Within PBE+D3(BJ), BeSiN2 [P-6m2] is found to have a V/N of 9 Å^3/atom. Measurements on BeSiN2 (Pna21) find a volume of 8.36 Å³/atom (diffraction).

Within MACE-MPA-0 (machine-learned potential), FeCo4 [I4/mmm] (-1% uniaxial strain along [100]) is found to have an elastic strain energy of 0.482 meV/atom and a uniaxial stress (tension positive) of -1.395 GPa.

cubic AuPdPtSn [F-43m] was studied in LDA, where its density of states within about 0.2 eV of the Fermi energy equals 0.429 states/eV per atom and its average v_F equals 8.831 10⁵ m/s.

cubic GaPtZn2 [F-43m] was studied in WC, where its density of states within about 0.2 eV of the Fermi energy equals 0.312 states/eV per atom and its average v_F equals 8.481 10⁵ m/s.

Within RPBE, cubic HfO3Pb [Pm-3m] is found to have an average electron effective mass of 0.28 m_e.

tetragonal O3PbTi (-1.6% biaxial strain parallel to (110)) was studied in mBJ (remark: doubtful), where its average electron effective mass equals 1.01 m_e.

trigonal ordered Ge0.5Sn0.5O2 [P321] was studied in PBEsol, where its ΔH_f equals -1.4 eV atom⁻¹.

rhombohedral CdPbS2 [R-3m] was studied in AM05, where its ΔH_f equals -0.5 eV atom⁻¹.

Within PBEsol, trigonal Mg3S2Se [P3m1] is found to have a calculated density of 2.526 g/cm³, an avg. NN distance r_NN of 2.465 Å, a unit-cell parameter a of 4.088 Å, a c-axis lattice parameter of 19.63 Å and an average Mg-site bond length (4 nearest neighbors) of 2.488 Å.

monoclinic O3Rb2Te [C2/m] (+2% biaxial strain parallel to (010)) was studied in GLLB-SC, where its computed minimum direct band gap equals 6.239 eV.

Within PBE+U, tetragonal Mn4O9Rb2 [P4_2/m] is found to have a unit-cell parameter a of 5.836 Å and a c-axis lattice parameter of 14.54 Å.

Within PBE, monoclinic Li3Ni2O6Sb [C2/c] (-0.75% biaxial strain parallel to (100)) is found to have a unit-cell parameter a of 10.02 Å, a cell parameter along the b axis of 9.011 Å, a c-axis lattice parameter of 5.224 Å, a calculated density of 5.051 g/cm³, an avg. NN distance r_NN of 2.003 Å and a minimum first-shell distance around Li of 1.978 Å.

monoclinic Al6Ni2TaTi3 [P2/m] was studied in PET-OMat-S (machine-learned potential), where its V/N equals 15 Å^3/atom.

Within PBE+D3(BJ), tetragonal AuSbSe2 [P4mm] is found to have a calculated density of 8.186 g/cm³, an avg. NN distance r_NN of 2.643 Å, a unit-cell parameter a of 5.112 Å, a c-axis lattice parameter of 3.700 Å and an average Se-site bond length (2 nearest neighbors) of 2.577 Å.

alpha-BeO4S (at a pressure of 6 GPa) was studied in PBEsol, where its computed minimum direct band gap equals 7.649 eV.

Within SevenNet-l3i5 (machine-learned potential), rhombohedral Co3GeRuSi3 [R3] (remark: without LO-TO splitting) is found to have a highest phonon wavenumber at q = 0 (without LO–TO splitting) of 399 cm⁻¹.